First-principles data

| formula | symmetry | system | functional | result | observed |
|---|---|---|---|---|---|
| WMoSTe3 | Cm | Cr substituting for W, 1 in 4 | r2SCAN+rVV10 | lattice constant a 6.874 Å; lattice constant b 27.80 Å; lattice constant c 3.438 Å; mean distance from the doped site to its 6 nearest neighbours 2.631 Å; change in volume per atom -0.670 % | - |
| anti-ThCr2Si2-type La<sub>2</sub>BiO<sub>2</sub> | - | - | r2SCAN | lattice constant a 4.077 Å; lattice constant c 14.25 Å | a = 4.084 Å (powder) |